We ran PBE on SrMn3Pb6 (space group Cmcm) and found that its maximum spin magnetic moment on a single atom is 3.520 μB.
When IrNi5Cu2Al8 (space group Cmmm) is calculated with SCAN (remark: doubtful: it includes the strain energy of another functional's geometry), the formation energy from the elements is -0.7 eV/atom.
When cubic Ca3CSe (space group Pm-3m) is calculated with PET-OMat-S (machine-learned potential), the cell volume per atom is 24 A^3/atom.
When Sr2TiRuO6 (space group I4/m) (+2.4% biaxial strain in the (001) plane, other dimensions held) is calculated with PBE, the DOS within ~0.2 eV of EF is 0.242 states/eV per atom, the DOS spin polarization near EF is -90.05 %, the maximum spin magnetic moment on a single atom is 1.077 μB, the ΔE vs. the undeformed cell is 15.58 meV/atom and the average in-plane stress (tensile positive) is 8.301 GPa.
When monoclinic BaYbMg4Bi4 (space group C2/m) is calculated with PBEsol, the formation energy from the elements is -0.6 eV/atom.
We ran MACE-MPA-0 (machine-learned potential) on monoclinic In2TiAlSbAs3 (space group Cm) and found that its cell volume per atom is 28 A^3/atom.
We ran PBEsol on rhombohedral BaTiO3 (remark: doubtful: it includes the strain energy of another functional's geometry) and found that its formation energy from the elements is -3.2 eV/atom. Experiment gives BaTiO3 (P4mm) a formation enthalpy of -1659.8 kJ/mol (298 K).
When ThO2 (space group Fm-3m) is calculated with r2SCAN, the cell volume per atom is 15 A^3/atom. As measured, it has a volume of 14.57 Å³/atom (diffraction).
When a 2D sheet of BiSbTe3 is calculated with r2SCAN, the calculated electronic band gap is 1.0 eV.
We ran PBEsol on tetragonal Co3Ag3Sb2 (space group P4mm) and found that its cell volume per atom is 16 A^3/atom.
When monoclinic Fe5Co2Ni3 (space group P2/m) is calculated with PET-OMat-S (machine-learned potential), the formation energy from the elements is 0.0 eV/atom.
We ran PBE+U on orthorhombic AgCdVO4 (space group Pnma) (-1.2% uniaxial deformation along [001]) and found that its effective mass of electrons is 0.93 mₑ.
We ran GFN1-xTB (tight binding) on cubic CoSi (space group Fm-3m) and found that its energy relative to the P213 phase is 138.5 meV/atom.
When monoclinic ZrTiV4Si12 (space group P2) (+2.25% shear, axes [100] and [010]) is calculated with TPSS, the DOS within ~0.4 eV of EF is 0.358 states/eV per atom.
When tetragonal NiFe (space group P4/mmm) (+2.25% shear, axes [001] and [110]) is calculated with PET-OMat-S (machine-learned potential), the ΔE vs. the undeformed cell is 1.437 meV/atom and the τ_shear is 1.802 GPa.
We ran optB88-vdW on tetragonal PbZnSTe (space group P4/mmm) (under 1 GPa) and found that its DOS within ~0.2 eV of EF is 0.359 states/eV per atom and its ⟨vF⟩ is 5.335 10⁵ m/s.
When monoclinic Ga7AlP6Sb2 (space group Pm) is calculated with PBE+D3(BJ) (remark: doubtful: it includes the strain energy of another functional's geometry), the formation energy from the elements is -0.3 eV/atom.
We ran PBEsol on spinel Ge2SiN4 and found that its cell volume per atom is 9 A^3/atom.
We ran revPBE on rhombohedral Zn2HfGeO6 (space group R3) and found that its hole effective mass (harmonic mean over directions) is 3.485 mₑ.
When cubic Li3Bi (space group Fm-3m) is calculated with r2SCAN, the arithmetic mean of the Voigt and Reuss shear moduli is 23.47 GPa, the Hill Young's modulus EH is 55.69 GPa, the elastic constant C11 is 41.78 GPa, the elastic constant C12 is 23.53 GPa and the elastic constant C44 is 43.26 GPa.
When ilmenite-type ZnSnO3 (space group R-3) (+3% (0001) biaxial strain, out-of-plane dimension fixed) is calculated with LDA, the effective mass of electrons is 0.15 mₑ.
When LiBS2 (space group R3m) (at 2 GPa) is calculated with mBJ, the calculated Eg^dir is 1.813 eV.
When monoclinic ordered NiSi0.25Ge0.75 (space group Pm) (-1% uniaxial deformation along [001]) is calculated with AM05, the DOS within ~0.2 eV of EF is 0.279 states/eV per atom.
When cubic Rb2LiMnF6 (space group Fm-3m) is calculated with PBEsol, the formation energy from the elements is -2.7 eV/atom.